First-principles data

Compound  Symmetry  Case  Functional  Remark  Result  experiment
SnP₃ (tin triphosphide)  R3̄m  -  DFT (PBE)  -  lattice constant a 7.460 Å; lattice constant c 10.77 Å  a = 7.367 Å (XRD)
GeTiO₃  -  sheet  DFT (PBEsol)  -  ionization energy 5.71 eV  -
sanmartinite (zinc tungsten oxide)  -  (001)-oriented surface, film 7.4 angstroms in thickness  DFT (PBEsol)  -  electron affinity 5.56 eV  -
ordered Ge₀.₅Si₀.₅O₂  I4̄  indium at the silicon position (In_Si), substitution level 1/5  DFT (PBE)  -  net spin moment of the cell 1 μB; largest spin moment on one atom 0.110 μB  -
intermetallic WCu₅  P6₃22  -  MACE-MPA-0 (machine-learned potential)  -  volume 12.6 Å³/atom  -
c-boron nitride  -  (110)-oriented surface, film 11.5 angstroms in thickness  r2SCAN+rVV10  -  electron affinity 3.87 eV  BN (cubic, F-43m): electron affinity = -0.3 eV
intermetallic Ir₅Co₃Al₈  Amm2  -  DFT-LDA  -  formation energy -0.86 eV/atom  -
ordered Hf₀.₇₅Zr₀.₂₅Se₂  C2/m  sheet, 1 monolayer  DFT-LDA  -  ionization energy 5.72 eV  -
ordered SnS₀.₅Se₁.₅  Pc  -  HSE06@PBE  -  computed smallest direct gap 1.505 eV  -
GeSi₂N₄  P2₁/m  (010)-oriented surface, film 7.4 angstroms in thickness  DFT-LDA  -  electron affinity 5.16 eV  -
nickel indium antimonide (Ni₃In₂Sb₂)  Cm  (010)-oriented surface, film 10.2 angstroms in thickness  DFT-LDA  -  work function 4.67 eV  -
intermetallic AuPt  P4/mmm  (110)-oriented surface, film 11.9 angstroms in thickness  DFT (PBE)  doubtful: it includes the strain energy of another functional's geometry  surface energy 1.29 J/m2  -
intermetallic Mg₁₆ScAl₁₂  I4̄3m  indium at the magnesium position (In_Mg) (16-fold site), substitution level 1/16  PET-OMAD-S (machine-learned potential)  -  substitution energy 0.05 eV  -
intermetallic IrCoAl₂  Fm3̄m  (110)-oriented surface, film 4.1 angstroms in thickness  DFT (PBEsol)  -  mean distance to the nearest neighbour 2.516 Å; distance between the film's outermost nuclei 2.221 Å; shortest distance between two atoms 2.511 Å  -
intermetallic PdAl₂  Fm3̄m  (111)-oriented surface, film 6.9 angstroms in thickness  AM05  -  density of states within about 0.2 eV of the Fermi level 0.447 states/eV per atom  -
ordered In₀.₅Ga₀.₅N  P3m1  neutral nitrogen-site vacancy (V_N) (next to 1 Ga and 3 In), supercell of 36 atoms  DFT (PBEsol)  -  mean outward shift of the defect site's first shell of neighbours -0.081 Å; largest shift of a host atom 0.167 Å  -
C49 HfSi2  Cmcm  (001) surface, 7.3 Å film  DFT (PBEsol)  -  surface energy 1.73 J/m2  -
cubic ruthenium ditelluride  -  -  HSE06 hybrid DFT  -  computed widest gap near the Fermi level 0.942 eV; computed gap between filled and empty levels 0.942 eV  band gap = 0.39 eV (single crystal, optical absorption)
strontium copper antimonide (SrCu₂Sb₂)  P4/nmm  (100)-oriented surface, film 4.6 angstroms in thickness  DFT (PBE)  -  surface energy 0.52 J/m2  -
tetradymite-type Bi₂Te₂Se  R3̄m  -  vdW-DF2  -  computed band gap 0.30 eV  band gap = 0.3 eV (n-type)
Pb₈TeSSe₆  P2/m  -  DFT (PBE)  -  formation energy -0.60 eV/atom  -
NaSr₂LaTi₄O₁₂  P4̄2m  neutral titanium antisite on the strontium site (Ti_Sr) (20-fold site), supercell of 40 atoms  r2SCAN meta-GGA  doubtful: the moment doesn't fit the electron count, so bands are partly filled on this k-mesh  net spin moment of the cell 1.822 μB; largest spin moment on one atom 0.661 μB  -
Li₂TiSiO₅ (lithium titanosilicate)  P4/nmm  -  PBE+U  -  volume 10.5 Å³/atom  -
intermetallic PdNi₂  Immm  (100)-oriented surface, film 5.3 angstroms in thickness  BLYP  -  density of states within about 0.2 eV of the Fermi level 1.990 states/eV per atom; spin polarisation near the Fermi level -84.67 %; largest spin moment on one atom 0.855 μB  -